Computed values

Calculations on Ni2PdPtSi3Ge in Pm, no. 6 with DFT-PBEsol yield a density of states within about 0.4 eV of the Fermi level of 0.309 states/eV per atom and an energy of mixing from PtPdNi2Ge4 and PtPdNi2Si4 in the Pm structure of 1.996 meV/atom.
With optB88-vdW, we obtain for a neutral missing Se atom (V_Se) (next to 3 W) in a sheet of W2NbS3Se3 (27-atom simulation cell) a density of states within about 0.4 eV of the Fermi level of 0.353 states/eV per atom.
Calculations on OsTiP in P31m, no. 157 with WC yield a density of states within about 0.4 eV of the Fermi level of 0.618 states/eV per atom.
Calculations on a two-dimensional crystal of CrTa3Te3Se5 with DFT-PBE yield a density of states within about 0.4 eV of the Fermi level of 0.354 states/eV per atom, a spin polarisation near the Fermi level of 14.01 % and a largest spin moment on one atom of 2.227 μB.
With DFT-r2SCAN, we obtain for neutral antisite Ti on the Mo sublattice (Ti_Mo) (site 1 of 3) in Mo7TiN8 in P3m1, no. 156 (32-atom simulation cell) a density of states within about 0.4 eV of the Fermi level of 0.431 states/eV per atom.
With DFT-PBE, we obtain for Ag substituting for Ru (Ag_Ru) in NiRuSi4 in P4/mmm, no. 123 (substitution level 1/4) a density of states within about 0.4 eV of the Fermi level of 0.279 states/eV per atom.
Calculations on Sb substituting for Sn (next to 2 Si and 2 Sn) in Si4GeSn3 in P2 (1 in 12) with DFT-PBE (remark: doubtful) yield a density of states within about 0.4 eV of the Fermi level of 0.147 states/eV per atom.
With DFT-PBEsol, we obtain for SrAlGe in P-6m2 a density of states within about 0.4 eV of the Fermi level of 0.405 states/eV per atom.
With DFT-r2SCAN, we obtain for In substituting for Si (In_Si) (next to 1 Hf, 2 Si, 4 Ti and 2 Zr) in Ti2ZrHfSi4 in P-1, no. 2 (substitution level 1/16) a density of states within about 0.4 eV of the Fermi level of 0.363 states/eV per atom.
Calculations on neutral H in an interstitial position (H_i) in cubic Laves phase Zn2Hf (24-atom simulation cell) with DFT-r2SCAN (remark: doubtful: the average over energy may be far from the value at the Fermi level itself, and can even change the other way) yield a density of states within about 0.4 eV of the Fermi level of 0.762 states/eV per atom.
With rSCAN, we obtain for neutral H in an interstitial position (H_i) in Ti3NbO8 in Cmmm, no. 65 (24-atom simulation cell) a density of states within about 0.4 eV of the Fermi level of 0.384 states/eV per atom.
Calculations on fcc Ni with DFT-PBE yield a density of states within about 0.4 eV of the Fermi level of 1.548 states/eV per atom, a spin polarisation near the Fermi level of -68.82 %, a largest spin moment on one atom of 0.649 μB, a Drude plasma energy (mean over directions) of 6.989 eV and a resistivity times mean free path, ρλ (mean over directions) of 4.165 10⁻¹⁶ Ω m². Experimentally, it has an ordered moment of 0.6 μB (for Ni, reduced to saturation at 0 K) and a plasma energy of 4.9 eV. Experimentally, Ni (Fm-3m) has a product of resistivity and mean free path of 18.3 10⁻¹⁶ Ω m² (film, 295 K, by Fuchs' model, Fuchs-Sondheimer fit of resistivity against thickness).
Calculations on a neutral missing W atom (V_W) in MgZn2-type Ni3W2Si (36-atom simulation cell) with DFT-PBE yield a density of states within about 0.4 eV of the Fermi level of 0.938 states/eV per atom.
With LAK, we obtain for Pd substituting for Au (next to 10 Au and 2 Sn) in Au5Sn in R32 (5% Pd) a density of states within about 0.4 eV of the Fermi level of 0.282 states/eV per atom.
Calculations on Cd substituting for In in In in I4/mmm (1 in 27) with DFT-PBEsol yield a density of states within about 0.4 eV of the Fermi level of 0.434 states/eV per atom.
Calculations on ordered Hf0.6Zr0.4N in R-3m, no. 166 with DFT-PBEsol yield a density of states within about 0.4 eV of the Fermi level of 0.315 states/eV per atom.
With DFT-PBE, we obtain for Ni4PtFe5 in P4/mmm, no. 123 a density of states within about 0.4 eV of the Fermi level of 0.779 states/eV per atom, a spin polarisation near the Fermi level of -42.81 % and a largest spin moment on one atom of 2.639 μB.
Calculations on neutral antisite Ta on the Nb sublattice (Ta_Nb) in ordered Ta0.5Nb0.5C in P-6m2, no. 187 (32-atom simulation cell) with DFT-r2SCAN (remark: doubtful: the k-mesh, or the interpolation on it, may be too coarse) yield a density of states within about 0.4 eV of the Fermi level of 0.363 states/eV per atom.
With DFT-PBEsol, we obtain for a neutral missing Au atom (V_Au) in Sn4Cu3Au in P2/m, no. 10 (32-atom simulation cell) a density of states within about 0.4 eV of the Fermi level of 0.376 states/eV per atom.
With DFT-PBE, we obtain for CuPt in P4/mmm (remark: doubtful) a density of states within about 0.4 eV of the Fermi level of 0.839 states/eV per atom.
With DFT-r2SCAN, we obtain for Ag substituting for Au in AuIn2 in Fm-3m (25% Ag) a density of states within about 0.4 eV of the Fermi level of 0.315 states/eV per atom.
With r2SCAN+rVV10, we obtain for MoVSe4 in P-6m2 a density of states within about 0.4 eV of the Fermi level of 0.157 states/eV per atom, a spin polarisation near the Fermi level of -23.05 % and a largest spin moment on one atom of 1.083 μB.
With DFT-PBEsol, we obtain for SrPtSb3 in Fmm2 a density of states within about 0.4 eV of the Fermi level of 0.483 states/eV per atom.
With DFT-r2SCAN, we obtain for a neutral Al-on-Pt antisite in B20 PtAl in P213 (32-atom cell) a density of states within about 0.4 eV of the Fermi level of 0.163 states/eV per atom.